According to PET-OMat-S (machine-learned potential), monoclinic BaMg3SnN4 (Cm) (remark: without LO-TO splitting) has an ω_max(Γ) of 646 cm⁻¹.
According to PBEsol, orthorhombic Hf2CoN (Cmcm) (ε_[010] = -1.6%, uniaxial) (remark: without LO-TO splitting) has an ω_max(Γ) of 513 cm⁻¹.
At the PBEsol level, rhombohedral TiRuCN (R-3m) (remark: without LO-TO splitting) shows an ω_max(Γ) of 644 cm⁻¹.
At the r²SCAN level, cubic YAu2Al (Fm-3m) (remark: without LO-TO splitting) shows an ω_max(Γ) of 194 cm⁻¹.
At the r²SCAN level, Y2Ag2Se3S (Cm) (at 6 GPa) (remark: without LO-TO splitting) shows an ω_max(Γ) of 302 cm⁻¹.
At the GFN1-xTB (tight binding) level, SiC (Cmmm) (at 3 GPa) (remark: without LO-TO splitting) shows an ω_max(Γ) of 1311 cm⁻¹. As measured, SiC (3-layer polytype, F-43m) at ambient pressure has a highest zone-centre phonon of 795 cm⁻¹ (Raman).
According to r²SCAN, trigonal LaMnSbO6 (P312) (under biaxial strain of -3% in the (10-10) plane, other dimensions fixed) (remark: without LO-TO splitting) has an ω_max(Γ) of 736 cm⁻¹.
According to r²SCAN, cubic Ag3TaSe4 (P-43m) (remark: without LO-TO splitting) has an ω_max(Γ) of 251 cm⁻¹.
According to PBEsol, monoclinic Ti2TaWC4 (P2/m) (remark: without LO-TO splitting) has an ω_max(Γ) of 728 cm⁻¹.
According to PBEsol, monoclinic RbKZnSn (P2_1/m) ((001) biaxial strain, ε = +1.2%) (remark: without LO-TO splitting) has an ω_max(Γ) of 234 cm⁻¹.
At the r²SCAN level, KTlCu4Nb2S8 (Pm) (+2% biaxial strain in the (100) plane, other dimensions held) (remark: without LO-TO splitting) shows an ω_max(Γ) of 443 cm⁻¹.
According to rVV10, orthorhombic InSbSe3 (Cmc2_1) (ε_[100] = -1.5%, uniaxial) (remark: without LO-TO splitting) has an ω_max(Γ) of 207 cm⁻¹.